First-principles data

Crystal, Space group, System, expt., Functional, Remark, Result
HgTe, P3221, +1% biaxial strain in the (11-20) plane, unstrained HgTe (F-43m): band gap = 0.0 eV (300 K), TASK, -, theoretical minimum direct energy gap 1.616 eV
monoclinic La4Se3OAt4, Cm, -, -, HSE06+D3(BJ), -, theoretical minimum direct energy gap 2.952 eV; directionally averaged hole effective mass (harmonic mean) 0.691 m_0
rhombohedral lanthanum aluminum oxide, -, -, "band gap = 5.6 eV (single crystal, optical measurement)", DD-PBE0, -, theoretical minimum direct energy gap 5.779 eV
monoclinic Bi2S2Te, C2/m, -1.5% uniaxial strain along [100], -, rVV10, doubtful: it relaxed to a cell whose proportions differ from the given one's by over 8%, theoretical minimum direct energy gap 0.921 eV
rhombohedral ordered GaP0.6Sb0.4, R3m, -, -, HSE06, -, theoretical minimum direct energy gap 0.364 eV
RbIn4I5, I4/m, +0.75% biaxial strain in the (001) plane, -, PBE0+SOC, -, theoretical minimum direct energy gap 3.038 eV; strain energy 0.515 meV/atom; mean in-plane normal stress in the tension-positive convention 0.237 GPa
rhombohedral LiBiSSe, R3m, -, -, PBEsol, -, theoretical minimum direct energy gap 1.126 eV
monoclinic K2InCl5, C2, -, -, HSE06, -, theoretical minimum direct energy gap 5.129 eV
CdHgS2, P-4m2, at 8 GPa, -, AM05, -, theoretical minimum direct energy gap 0.609 eV
rhombohedral Cs2CaS2O8, R-3m, -, -, r²SCAN, -, theoretical minimum direct energy gap 6.330 eV
ScTaO4, I41md, -, -, MN12-SX, -, theoretical minimum direct energy gap 5.321 eV
tetragonal ordered CdS0.25Se0.75, I-42m, -, -, DD-r2SCANH, -, theoretical minimum direct energy gap 1.984 eV
cubic AlN (aluminum nitride), F-43m, +0.75% uniaxial strain along [111], "AlN (F-43m): smallest direct gap = 5.93 eV (film, spectroscopic ellipsometry)", SOGGA, -, theoretical minimum direct energy gap 3.945 eV
tetragonal Li3SbSe4, I-42m, -, -, HSE06, -, theoretical minimum direct energy gap 2.547 eV
trigonal Rb2LaAgI6, P-3m1, on the lattice of Cs2LaAgI6, -, DSH, -, theoretical minimum direct energy gap 4.832 eV
epsilon-InSe, P-6m2, -, "band gap = 1.31 eV (4 K, near-band-edge photoluminescence peak)", HSE06+D3, -, theoretical minimum direct energy gap 1.216 eV